Ga2Al2As3Sb (Cmm2, No. 35), +1% uniaxial strain parallel to [010]
functional: MN15
theoretical smallest direct gap: 2.294 eV
energy relative to the unstrained cell: 0.686 meV/atom
uniaxial stress, positive in tension: 1.018 GPa

BiSeI (P63mc)
functional: HSE06+D3
theoretical band gap: 2.14 eV
measured: BiSeI (Pnma): band gap = 1.29 eV (powder, diffuse reflectance)

ZnCd2O3 (Cc)
functional: MACE-MPA-0 (machine-learned potential)
lowest optical phonon at the zone centre (negative if imaginary): 51.87 cm⁻¹

PdAu3N (Pm-3m)
functional: PBEsol
lowest optical phonon at the zone centre (negative if imaginary): 58.43 cm⁻¹
electron-phonon coupling constant λ: 0.316
electrons' mean free path at 300 K: 9.412 nm

HfNb2N (P4/nmm), +2% biaxial strain in the (001) plane
functional: PET-MAD-S 1.6 (machine-learned potential)
remark: without LO-TO splitting
highest zone-center phonon frequency: 568 cm⁻¹

AgSbS (Pmn2_1, No. 31)
functional: PBEsol
remark: without LO-TO splitting
highest zone-center phonon frequency: 308 cm⁻¹

L12 CoPt3
functional: r²SCAN
net magnetic moment: 0.75 μB per atom
measured: saturation moment per atom = 0.7 μB

Ba2CaTa2O8 (R-3m)
functional: DD-RSH-CAM
theoretical band gap: 7.38 eV

Cd2Zn3Te5 (I-4m2), +2.4% shear strain between [100] and [001]
functional: PBEsol
lowest optical phonon at the zone centre (negative if imaginary): 31.96 cm⁻¹

InScCu4 (F-43m, No. 216)
functional: PBEsol
theoretical band gap: 0.00 eV

ZrTiTa2Nb4Ge4 (I4mm, No. 107)
functional: HSE06
theoretical band gap: 0.00 eV

Ca4SiGe (R-3m, No. 166)
functional: LDA
theoretical smallest direct gap: 0.422 eV

La3NiAg2 (P4/mmm, No. 123)
functional: r²SCAN
remark: without LO-TO splitting
highest zone-center phonon frequency: 111 cm⁻¹

BaZnGa2Al (I-4m2, No. 119), +1% uniaxial strain parallel to [001]
functional: HSE06
density of states within about 0.2 eV of the Fermi level: 0.269 states/eV per atom
energy relative to the unstrained cell: 0.541 meV/atom
uniaxial stress, positive in tension: 0.683 GPa

In2SSe2 (Imm2, No. 44)
functional: DD-RSH-CAM
theoretical band gap: 2.00 eV

GePbS4 (I-4)
functional: PET-MAD-S 1.6 (machine-learned potential)
formation energy: -0.26 eV per atom

AlB2P2As (Imm2, No. 44), at p = 7.5 GPa
functional: HSE06
lattice constant a: 3.350 Å
lattice constant b: 3.372 Å
lattice constant c: 14.99 Å
density: 3.636 g/cm³
mean distance to the nearest neighbour: 2.042 Å
shortest distance from B to its first shell of neighbours: 1.984 Å

MoRu2Ni2 (I4mm, No. 107)
functional: PBEsol
theoretical band gap: 0.00 eV

Cs2CaTeS (Ima2)
functional: HSE12
mean electron effective mass: 0.32 electron masses

Ti4NbCo3 (P4/mmm, No. 123)
functional: PBEsol+SOC
net magnetic moment: 0.24 μB per atom

HfRu2Al (R-3m)
functional: LDA
density of states within about 0.4 eV of the Fermi level: 0.812 states/eV per atom

ScTiSnN (P-6m2, No. 187)
functional: BEEF-vdW
density of states within about 0.2 eV of the Fermi level: 0.539 states/eV per atom

ScGaAl3N5 (Imm2, No. 44)
functional: PBEsol
mean electron effective mass: 0.49 electron masses

CuPS4 (P-1, No. 2)
functional: r2SCAN+D3(BJ)
formation energy: -0.27 eV per atom

CsNaCdS2 (I-4m2, No. 119)
functional: r2SCAN+D3(BJ)
hole mass (harmonic mean over directions): 0.850 m_e

PbMg2HgTe4 (P2/m, No. 10)
functional: r²SCAN
formation energy: -0.59 eV per atom

Al4N2PAs (I-42m, No. 121)
functional: PBEsol
remark: without LO-TO splitting
highest zone-center phonon frequency: 543 cm⁻¹

MnSbO2I (P21/m), on the lattice of CdSbO2I
functional: HSE06
largest spin moment on one atom: 4.474 μB

Hf4AgZn (P4/mmm, No. 123)
functional: MACE-MPA-0 (machine-learned potential)
remark: without LO-TO splitting
highest zone-center phonon frequency: 149 cm⁻¹

Ti4InAl (P-6m2, No. 187)
functional: r²SCAN
formation energy: -0.26 eV per atom

In4GaAsP4 (Imm2)
functional: PBEsol
lowest optical phonon at the zone centre (negative if imaginary): 45.76 cm⁻¹
mean lattice thermal conductivity at 300 K: 20.45 W/(m K)
mean lattice thermal conductivity at 300 K with a single isotope of each element: 20.61 W/(m K)

K5AuO2Te (P4/mmm, No. 123)
functional: PET-OMAD-S (machine-learned potential)
remark: without LO-TO splitting
highest zone-center phonon frequency: 591 cm⁻¹